With PBEsol, we obtain for Co2Ni2Cu in R3m (+1.5% biaxial strain in the (0001) plane, other dimensions held) a magnetic moment of 0.86 μB/atom. With LDA, we obtain for NbRuO₄ in Cmmm a near-Fermi-level density of states (DOS, window half-width ≈ 0.2 eV) of 0.667 states/eV per atom. Calculations on a 2D form of ordered PbS₀.₅Se₀.₅ (uniaxial Δa/a_0 = +2%, with a the shortest lattice vector) with LDA yield a calculated smallest direct gap of 1.149 eV. With PBEsol, we obtain for cubic perovskite lead hafnate (initial space group: Pm-3m) a volume per atom of 13.9 Å^3/atom. When PbHfO3 (Pbam) is measured, the volume is 14.12 Å³/atom (diffraction). Calculations on ordered Ga₀.₇₅Al₀.₂₅N in P4̄3m ((001) biaxial strain, ε_∥ = +1.6%, ε_⊥ = 0) with PBEsol yield a mean nearest-neighbour (NN) spacing of 1.935 Å, a minimum first-shell coordination distance d_min of N of 1.916 Å and a maximum first-shell N–neighbour separation r_max of 1.968 Å. Calculations on ordered Ge₀.₅Si₂.₅N₄ in R3̄m with GFN1-xTB (tight binding) yield a calculated energy gap of 2.12 eV. With PBE, we obtain for Fe₃Ag₃Ga₂ in Pmmm a magnetic moment of 0.90 μB/atom. With PET-MAD-S 1.6 (machine-learned potential), we obtain for α-LiFeO2-type lithium indium oxide ((001) biaxial strain, ε = +1.2%) a volume per atom of 11.0 Å^3/atom. With PW91, we obtain for VSiC₂ in P6₃mc (at p = 5 GPa) a near-Fermi-level density of states (DOS, window half-width ≈ 0.2 eV) of 0.522 states/eV per atom. With PBE, we obtain for ordered GaP₀.₅As₀.₂₅Sb₀.₂₅ in I4̄ ((110) biaxial strain, ε_∥ = +1.6%, ε_⊥ = 0) a conduction-band effective mass of 0.05 m0. Calculations on TiTa₅Ru₆ in P2/m ((010) biaxial strain, ε = -1%) with AM05 yield a near-Fermi-level density of states (DOS, window half-width ≈ 0.4 eV) of 0.605 states/eV per atom. Calculations on K₂AgSbS₄ in Fddd with PBE yield a calculated energy gap of 1.51 eV. With PBEsol, we obtain for Mg4SnSiO8 in P3m1 (+0.5% uniaxial strain along [0001]) (remark: without LO-TO splitting) a highest-frequency Γ mode without LO–TO splitting of 886 cm⁻¹. With PBE0, we obtain for BaTiO₃ (barium titanium oxide) in Amm2 ((001) biaxial strain, ε_∥ = +2.4%, ε_⊥ = 0) a calculated smallest direct gap of 4.896 eV. As measured, unstrained BaTiO3 (tetragonal, P4mm) has a smallest direct gap of 3.05 eV (single crystal, 298 K, from k^2 extrapolation, optical absorption edge). With PBEsol, we obtain for YSc₂In₂N₅ in I4mm a ΔH_f of -1.10 eV atom⁻¹. Calculations on ordered Hf₀.₅Ti₀.₅O₂ in I4̄m2 (uniaxially strained by +2% along [001]) with PBEsol (remark: doubtful) yield a lowest optical-branch frequency at the BZ center (negative for an imaginary mode) of -76.70 cm⁻¹.